{"compound": "TiAl2Si", "space_group": "Cmcm", "method": "LDA (VWN)", "calculated band gap [eV]": 0.00}
{"compound": "NbRh2Zn", "space_group": "I4/mmm, #139", "method": "HSE06", "calculated band gap [eV]": 0.00}
{"compound": "CdMg2S6Zn3", "space_group": "P3m1, #156", "method": "r²SCAN", "calculated band gap [eV]": 1.19}
{"compound": "ordered WReTe0.5S0.5Se3", "space_group": "Pm, #6", "method": "HSE06", "calculated band gap [eV]": 0.00}
{"compound": "ordered In1.5Ga0.5O3", "space_group": "R3, #146", "method": "HLE16", "calculated band gap [eV]": 2.37}
{"compound": "CuInY", "space_group": "C2/m, #12", "method": "PBEsol", "calculated band gap [eV]": 0.00}
{"compound": "sodium sulfate", "space_group": "I-42m, #121", "method": "PBEsol", "calculated band gap [eV]": 4.91}
{"compound": "ordered Cs0.5K0.5Br0.5I0.5", "space_group": "R3m, #160", "method": "PBEsol", "calculated band gap [eV]": 3.82}
{"compound": "GaPSc2", "space_group": "Cmcm, #63", "system": "under biaxial strain of -0.5% in the (001) plane", "method": "HSE06", "calculated band gap [eV]": 0.00}
{"compound": "AlGaMg3Se6", "space_group": "R3m, #160", "method": "r²SCAN50+SOC", "calculated band gap [eV]": 2.32}
{"compound": "Cd2Hg4SSe5", "space_group": "Cm, #8", "method": "HSE06", "calculated band gap [eV]": 0.53}
{"compound": "In2NTi6", "space_group": "P-3m1, #164", "method": "HSE12s", "calculated band gap [eV]": 0.00}
{"compound": "CuRu", "space_group": "Amm2, #38", "method": "optPBE-vdW", "calculated band gap [eV]": 0.00}
{"compound": "BaBr6Ge2", "space_group": "C2/m, #12", "method": "DD-RSH-CAM", "calculated band gap [eV]": 3.84}
{"compound": "Al5MoNbPt", "space_group": "Pmm2, #25", "method": "HSE06", "calculated band gap [eV]": 0.00}
{"compound": "NaClF2", "space_group": "P63/mmc", "method": "HSE06", "calculated band gap [eV]": 4.22}
{"compound": "bismuth niobate", "space_group": "Pbcn, #60", "method": "RS-DDH+SOC", "calculated band gap [eV]": 3.44, "measured": "BiNbO4 (phase not stated): band gap = 3.5 eV"}
{"compound": "Hf4VS6Se4", "space_group": "P3m1", "method": "PBEsol+SOC", "calculated band gap [eV]": 0.00}
{"compound": "Cu2SSe3SiZn", "space_group": "Cm, #8", "system": "(001)-plane biaxial strain: +1.6%, cell clamped out of plane", "method": "HSE06", "calculated band gap [eV]": 1.63}
{"compound": "AsCuHg", "space_group": "P63mc, #186", "method": "r²SCAN", "calculated band gap [eV]": 0.00}
{"compound": "Be2Si2N3Sb", "space_group": "C2", "method": "HSE06", "calculated band gap [eV]": 2.37}
{"compound": "AlGaRu", "space_group": "Cmcm, #63", "method": "HSE06", "remark": "doubtful", "calculated band gap [eV]": 0.32}
{"compound": "In2N4ScY", "space_group": "C2/m, #12", "system": "under biaxial strain of -1.2% in the (001) plane", "method": "DD-PBE0", "calculated band gap [eV]": 2.80}
{"compound": "BiInS6Sb2", "space_group": "Cm, #8", "system": "at 2 GPa", "method": "RS-DDH+SOC", "calculated band gap [eV]": 0.90}
{"compound": "coloradoite (mercury telluride)", "system": "under biaxial strain of -4.5% in the (001) plane", "method": "r²SCAN+SOC", "remark": "doubtful: so small a gap may close between the k-points", "calculated band gap [eV]": 0.02, "measured": "unstrained HgTe (zincblende, F-43m): band gap = 0.0 eV (298 K, zero-gap, direct)"}
{"compound": "AlInS6Zn3", "space_group": "R3, #146", "method": "CAM-B3LYP", "calculated band gap [eV]": 5.94}
{"compound": "CoIr2Ni", "space_group": "C2/m, #12", "system": "+1.5% strain applied along the [100] axis", "method": "PBEsol", "calculated band gap [eV]": 0.00}
{"compound": "SrZn2", "space_group": "P6/mmm, #191", "method": "r²SCAN", "calculated band gap [eV]": 0.00}
{"compound": "Ba3Y4O9", "space_group": "R-3", "method": "GW (G0W0@HSE06)", "calculated band gap [eV]": 5.22, "measured": "Ba3Y4O9 (R3): band gap = 5.59 eV (powder, diffuse reflectance)"}
{"compound": "nickel germanide", "space_group": "P4/nmm, #129", "system": "under biaxial strain of -4.5% in the (110) plane", "method": "MS2", "calculated band gap [eV]": 0.00}
{"compound": "NbGa3", "space_group": "I4/mmm", "system": "+0.8% uniaxial strain along [001]", "method": "r²SCAN+rVV10", "calculated band gap [eV]": 0.00}
{"compound": "NiAl7", "space_group": "C2/m", "method": "HISS+SOC", "calculated band gap [eV]": 0.00}